According to hybrid DFT (HSE06), LiAl<sub>4</sub>O<sub>5</sub>(OH)<sub>3</sub> in R3m has a computed E<sub>g</sub>^dir of 7.45 eV. At the hybrid DFT (HSE06) level, Sr2La3Nb3O14 in C2 shows a computed E<sub>g</sub>^dir of 4.68 eV. At the hybrid DFT (HSE06) level, Ca<sub>3</sub>CoN<sub>3</sub> in P6<sub>3</sub>/m shows a computed E<sub>g</sub>^dir of 2.12 eV. According to hybrid DFT (HSE06), ordered Ge<sub>0.5</sub>Si<sub>0.5</sub> in P2<sub>1</sub> has a computed E<sub>g</sub>^dir of 1.11 eV. At the hybrid DFT (HSE06) level, Lu<sub>2</sub>AlO<sub>3</sub>(PO<sub>4</sub>) in Cm shows a computed E<sub>g</sub>^dir of 6.27 eV, a computed band gap with SOC of 6.26 eV, a ρ of 6.09 g/cc and an energy above the lowest-energy combination of other phases of 62 meV/atom. According to HSEsol, LiYMg<sub>2</sub>Cd<sub>4</sub>Te<sub>8</sub> in P-3m1 has a computed E<sub>g</sub>^dir of 1.98 eV, a ρ of 5.18 g/cc and an energy above the lowest-energy combination of other phases of 31 meV/atom. At the hybrid DFT (HSE06) level, Ag<sub>2</sub>MgO<sub>4</sub> in I4<sub>1</sub>/a shows a computed E<sub>g</sub>^dir of 2.40 eV and a computed band gap with SOC of 2.37 eV. At the B3LYP level, BaZrN2 in P4/nmm shows a computed E<sub>g</sub>^dir of 2.60 eV, a ρ of 5.69 g/cc and an energy above the lowest-energy combination of other phases of -143 meV/atom. As measured, it has a smallest direct gap of 1.99 eV (298 K, diffuse reflectance). According to hybrid DFT (HSE06), SiC in R-3 has a computed E<sub>g</sub>^dir of 4.04 eV. Experimentally, SiC (cubic, F-43m) has a smallest direct gap of 6.0 eV (300 K). According to hybrid DFT (HSE06), CaAl3(NO2)F12 in Cmcm has a computed E<sub>g</sub>^dir of 5.65 eV. According to r²SCAN+rVV10, GeSbSe in Cmm2 has a computed E<sub>g</sub>^dir of 0.66 eV. According to hybrid DFT (HSE06), PbBi<sub>4</sub>Nb<sub>2</sub>O<sub>11</sub>Te in Pmc2<sub>1</sub> has a computed E<sub>g</sub>^dir of 1.96 eV.